Calculated properties

As measured, unstrained As2GeZn (I-42d) has a volume of 22.40 Å³/atom (diffraction). According to r²SCAN+D3(BJ), chalcopyrite As$_{2}$GeZn (ε$_{biax}$ = +2.4% in the (110) plane) has a mean atomic volume of 23.0 A^3/atom.
According to MACE-MPA-0 (machine-learned potential), GeNi$_{3}$Si$_{2}$ (space group P4mm) has a mean atomic volume of 12.9 A^3/atom.
In the lab, Ir (Fm-3m) shows a volume of 14.15 Å³/atom (diffraction). According to vdW-DF-C09, Ir (space group Cmcm) has a mean atomic volume of 14.3 A^3/atom.
According to Stillinger-Weber (force field), ordered Zn$_{0.75}$Cd$_{0.25}$S (space group P$\bar{4}$3m) has a mean atomic volume of 21.1 A^3/atom.
According to r2SCAN meta-GGA, intermetallic YPdAu$_{4}$ (space group F$\bar{4}$3m) has a mean atomic volume of 19.1 A^3/atom.
As measured, MnPt3 (Pm-3m) has a volume of 14.83 Å³/atom (diffraction). According to MACE-MPA-0 (machine-learned potential), L12 MnPt$_{3}$ has a mean atomic volume of 15.2 A^3/atom.
At the HSE06 hybrid DFT level, Ge$_{2}$MoSiTi$_{3}$W$_{2}$ (space group Amm2) shows a mean atomic volume of 15.3 A^3/atom.
According to HSE06+D3(BJ), Al$_{2}$SSe$_{2}$ (space group Cm) has a mean atomic volume of 20.7 A^3/atom.